DFT results

## ZrV6N7 in R-3
PET-OMat-S (machine-learned potential) results
lowest optical phonon frequency at Γ (imaginary shown as negative): 51.97 cm-1

## ordered GeS0.25Se0.5Te0.25 in Pm, No. 6, +1.5% uniaxial strain along [100]
GW (G₀W₀@PBE) results
calculated min. direct gap: 1.193 eV

## Al5NP2As2 in R3m
GFN1-xTB (tight binding) results
volume: 19.7 A^3/atom

## HfAlC2 in P4/mmm
GGA-PBEsol results
unit cell dimension a: 3.186 Å
cell parameter along the c axis: 4.437 Å
ρ_calc: 8.463 g/cm^3
nearest-neighbor distance averaged over all atoms: 2.219 Å

## SrCaNb2O6 in P4/mmm
MACE-MPA-0 (machine-learned potential) results
lowest optical phonon frequency at Γ (imaginary shown as negative): -124.9 cm-1

## Pd1 Ru3 Si4 in Amm2, No. 38
GGA-PBE results
remark: doubtful: it includes the strain energy of another functional's geometry
E_f: -0.44 eV atom⁻¹

## vacancy-ordered double perovskite Cs2TiCl6
GGA-PBEsol results
volume: 29.3 A^3/atom
observed: volume = 29.64 Å³/atom (diffraction)

## ordered Al0.5Sc0.25In0.25N in R3m, No. 160
PET-OMAD-S (machine-learned potential) results
bulk modulus: 220 GPa

## Ga2Al4As3Sb3 in Cm, +1.5% biaxial strain in the (100) plane, other dimensions held
GGA-PBEsol results
E(ε) − E(0): 4.662 meV per atom
average in-plane stress (tensile positive): 1.926 GPa

## Al1 Ga2 In3 P6 in Cm, No. 8, +1.5% biaxial strain in the (001) plane
LDA results
orientationally averaged effective hole mass (harmonic average): 0.191 m0
E(ε) − E(0): 3.621 meV per atom
average in-plane stress (tensile positive): 1.754 GPa

## ordered Hf0.5Zr0.5GeO4 in Pmmm, No. 47, +2% biaxial strain in the (001) plane
r²SCAN0 results
calculated min. direct gap: 3.319 eV

## Pb1 S1 in Fm-3m, No. 225, on the lattice of PbSe
LDA results
G_VRH: 30.71 GPa
Young's modulus (Voigt–Reuss–Hill average): 74.17 GPa
elastic modulus C11: 103.3 GPa
elastic modulus C12: 11.73 GPa
elastic modulus C44: 23.38 GPa
observed: unstrained Pb1 S1 (Fm-3m): shear modulus = 34.3 GPa (isotropic-solid value), Young's modulus = 70.2 GPa (300 K, from measured sound speeds, ultrasonic pulse-echo), C44 = 25 GPa (single crystal); unstrained Pb1 S1 (cubic, Fm-3m): C12 = 29.8 GPa; unstrained Pb1 S1 (galena, Fm-3m): C11 = 127 GPa (single crystal, 298 K)

## Al1 Ga1 In1 N3 in P3m1, No. 156, +0.75% biaxial strain in the (11-20) plane
GGA-PBE results
static k value: 51.9

## CdFeBr4, sheet
GGA-PBEsol results
nearest-neighbor distance averaged over all atoms: 2.623 Å
vertical distance between the top and bottom atoms: 3.045 Å
unit cell dimension a: 3.788 Å
lattice parameter b: 6.738 Å
⟨d⟩ from the Cd site to its 6 NNs: 2.749 Å

## ordered W0.5Mo0.5N in P-3m1, No. 164, +0.5% biaxial strain in the (0001) plane
GGA-PBEsol results
unit cell dimension a: 2.846 Å
cell parameter along the c axis: 5.678 Å
ρ_calc: 12.84 g/cm^3
nearest-neighbor distance averaged over all atoms: 2.169 Å
minimum first-shell coordination distance d_min of N: 2.167 Å
longest N bond length in the first coordination shell: 2.176 Å

## Bi3 La1 in Pm-3m, No. 221
r²SCAN results
remark: doubtful
D(E) averaged from about 0.2 eV below to about 0.2 eV above E_F: 0.569 states/eV per atom
average electron speed at the Fermi level: 7.606 10⁵ m/s

## HfZr3O8 in P-4m2
HSE06@PBE results
calculated min. direct gap: 6.145 eV

## ordered W0.25Mo0.75Te2 in Pmm2, No. 25, +0.8% biaxial strain in the (010) plane
rev-vdW-DF2 results
remark: doubtful
electron effective mass m*: 0.51 m0

## Mo3 N4 Ti1 in P-6m2, No. 187, +3% biaxial strain in the (11-20) plane
r²SCAN results
calculated bandgap energy: 0.00 eV

## ordered W0.5Mo0.5O2 in Cmmm, No. 65
PW91 results
D(E) averaged from about 0.2 eV below to about 0.2 eV above E_F: 0.309 states/eV per atom

## 3R-WS2 in R3m, -2.25% biaxial strain in the (0001) plane
GW (G₀W₀@PBE) results
calculated min. direct gap: 2.773 eV
observed: unstrained WS2 (3R, R3m): smallest direct gap = 2.06 eV (77 K, A exciton transition energy, exciton binding not added)

## Cu1 Ni2 Pb1 in P3m1, No. 156
revPBE results
remark: doubtful: it includes the strain energy of another functional's geometry
E_f: 0.26 eV atom⁻¹

## In1 N5 Sc2 Y2 in P1, No. 1, P1 order with 63% unlike pairs
HSE03 results
remark: doubtful: it includes the strain energy of another functional's geometry
energy relative to the C2/m ordering: 5.516 meV per atom

## IrNi3Si4 in Pm
RPBE results
D(E) averaged from about 0.2 eV below to about 0.2 eV above E_F: 0.275 states/eV per atom